Calculated properties

| Formula | Space group | measured | Theory | Remark | Average volume per atom [Å3/atom] |
|---|---|---|---|---|---|
| B11 ZrAg | P4/nmm | volume 19.85 Å³/atom (diffraction) | EAM (force field) | doubtful: it relaxed to a cell whose proportions differ from the given one's by over 8% | 20.4 |
| ScCu2GaO4 | P-3m1, No. 164 | - | r2SCAN+D3(BJ) | - | 11.7 |
| Ca2Cu3O5 | Immm, No. 71 | - | MACE-MPA-0 (machine-learned potential) | - | 11.6 |
| InGaPSb | P3m1, No. 156 | - | PBE | - | 28.3 |
| CaCu5-type LaNi5 | P6/mmm | volume 14.42 Å³/atom (diffraction) | PBEsol | - | 13.7 |
| Si2CGe | P3m1 | - | r2SCAN | - | 15.2 |
| TiRuTe | F-43m, No. 216 | - | r2SCAN | - | 19.0 |
| CuIn2S4 | Fd-3m, No. 227 | - | PET-MAD-S 1.6 (machine-learned potential) | - | 20.8 |
| Sr2Ir3O8 | R-3m, No. 166 | - | PBEsol | - | 13.9 |
| AlIn2Ga9N12 | Cm, No. 8 | - | GFN1-xTB (tight binding) | - | 13.5 |
| Rh | Fm-3m | volume 13.75 Å³/atom (diffraction) | PET-MAD-S 1.6 (machine-learned potential) | - | 13.8 |
| LaSn2Pb | P4/mmm, No. 123 | - | PBE | - | 28.9 |
| YSc2InN4 | C2/m | - | PET-MAD-S 1.6+D3(BJ) (machine-learned potential) | - | 12.4 |
| AuGa2 | Fm-3m | volume 18.57 Å³/atom (diffraction) | PBEsol | - | 19.0 |
| Mg2Sb3 | P-3m1, No. 164 | - | PBE | - | 28.2 |
| AlNbAs2Br2 | Pm | - | PBE+D3(BJ) | - | 23.7 |